According to DFT-HSE06, BaMgTe2O7 (Ama2, #40) has a mean atomic volume of 14.2 Å³/atom. In experiments on it, the volume is 14.04 Å³/atom (296 K, diffraction). At the r²SCAN+D4 level, V2C (P-3m1, #164) shows a mean atomic volume of 10.7 Å³/atom. Experimentally, V2C (Pbcn) has a volume of 10.99 Å³/atom (diffraction). At the r²SCAN+rVV10 level, CaAs2P (P-1, #2) shows a mean atomic volume of 22.0 Å³/atom. At the DFT-r2SCAN level, Hf3O (R-3c, #167) shows a mean atomic volume of 17.1 Å³/atom. According to DFT-r2SCAN, Er2ZnGe3 (Fmmm, #69) has a mean atomic volume of 20.0 Å³/atom. At the DFT-r2SCAN level, Na6TeO6 (P21/c, #14) shows a mean atomic volume of 12.9 Å³/atom. According to DFT-r2SCAN, Y6As5 (C2/m, #12) has a mean atomic volume of 26.3 Å³/atom. At the r²SCAN+rVV10 level, MgAl2Se4 (R-3m, #166) shows a mean atomic volume of 24.0 Å³/atom. According to DFT-r2SCAN, YZrPt6 (P4/mmm, #123) has a mean atomic volume of 16.7 Å³/atom. At the DFT-r2SCAN level, K6ZnSe4 (P63mc, #186) shows a mean atomic volume of 32.2 Å³/atom. According to DFT-r2SCAN, wurtzite-stannite Cu2CdGeS4 (Pmn21) has a mean atomic volume of 19.8 Å³/atom. When it is measured, the volume is 19.85 Å³/atom (diffraction). According to DFT-r2SCAN, Er2Pt2O7 (Fd-3m, #227) has a mean atomic volume of 11.8 Å³/atom. At the rev-vdW-DF2 level, NaDyS2 (R-3m, #166) shows a mean atomic volume of 22.3 Å³/atom. At the r²SCANh level, HgCd2S3 (Fdd2, #43) shows a mean atomic volume of 25.5 Å³/atom. According to DFT-PBEsol, Li2SrZn2Si2 (R-3m, #166) has a mean atomic volume of 18.2 Å³/atom. At the r²SCANh level, NaCa2OsO6 (P21/c, #14) shows a mean atomic volume of 12.3 Å³/atom. According to r²SCAN+rVV10, Ba2Ta2O7 (Cmcm, #63) has a mean atomic volume of 14.5 Å³/atom. At the DFT-r2SCAN level, Ti4SnSi3 (P21/m, #11) shows a mean atomic volume of 16.1 Å³/atom. At the DFT-r2SCAN level, CrNi9Al2 (P4/mmm) shows a mean atomic volume of 10.9 Å³/atom. According to DFT-HSE06, Rb3NaTe2 (Pmn21, #31) has a mean atomic volume of 42.4 Å³/atom. At the DFT-r2SCAN level, Mg5VO6 (C2/m, #12) shows a mean atomic volume of 9.4 Å³/atom. At the DFT-r2SCAN level, GdRhTe (F-43m, #216) shows a mean atomic volume of 23.4 Å³/atom. At the DFT-r2SCAN level, Sr2Ga3Sn (Fmmm, #69) shows a mean atomic volume of 27.2 Å³/atom. According to DFT-r2SCAN, MnAl2 (I4/mmm, #139) has a mean atomic volume of 14.1 Å³/atom. At the DFT-r2SCAN level, Sc4TiN4 (I4/m) shows a mean atomic volume of 12.3 Å³/atom. At the DFT-HSE06 level, Ca2AlPN4 (Pmmn) shows a mean atomic volume of 12.2 Å³/atom. At the r²SCANh level, Hg4Se3S (P-43m, #215) shows a mean atomic volume of 28.4 Å³/atom. At the DFT-r2SCAN level, Pb15TiO17 (I4mm, #107) shows a mean atomic volume of 19.8 Å³/atom. According to DFT-r2SCAN, Li2RuO3 (C2/m, #12) has a mean atomic volume of 8.8 Å³/atom. At the r²SCAN+rVV10 level, In3Se2S2 (Cm, #8) shows a mean atomic volume of 25.9 Å³/atom. At the r²SCAN+rVV10 level, Mo2SBr2 (Cmcm, #63) shows a mean atomic volume of 23.0 Å³/atom. According to DFT-r2SCAN, ScNb3O9 (P21/m) has a mean atomic volume of 11.7 Å³/atom.